compound; space group; case; observed; functional; remark; result
alpha-germanium selenide; -; 2D slab, thickness of 2 layers; GeSe (orthorhombic layered, Pnma): ionisation energy = 5.48 eV (XPS); DFT (r2SCAN); -; ionization potential (IP) 4.70 eV
TaB (tantalum monoboride); Fm-3m, No. 225; (0 0 1) slab, t_film = 4.6 Å; -; DFT (PBE); -; surface energy σ 2.35 J/m²
Al5PAs4; R3m, No. 160; (11-20) slab, t_film = 4.0 Å; -; PBE+D3; -; theoretical E_g 2.06 eV
D023 ZrAl3; I4/mmm; (100) surface, 4.0 Å film; -; DFT (PBE); -; density of states N(E) averaged over approximately E_F ± 0.2 eV 0.677 states/eV per atom
In2CS; P3m1, No. 156; (11-20) slab, t_film = 5.7 Å; -; rSCAN; -; electron affinity χ 4.51 eV
Na2PS3; C2/m, No. 12; V_{Na} (q = 0) (site 2 of 2), 36 atoms per supercell, pure elements as reference; -; PBE+D3; doubtful: it includes the strain energy of another functional's geometry; formation enthalpy 3.29 eV
Sn2S3Se; Pm, No. 6; 2D slab, thickness of 4 layers; -; hybrid DFT (HSE06); -; electron affinity χ 5.35 eV
Bi2Sb2Se3Te3; -; Br_{Te} (site 2 of 3) in a sheet, site fraction 1/6; -; SevenNet-0+D3(BJ) (machine-learned potential); -; substitutional energy -0.93 eV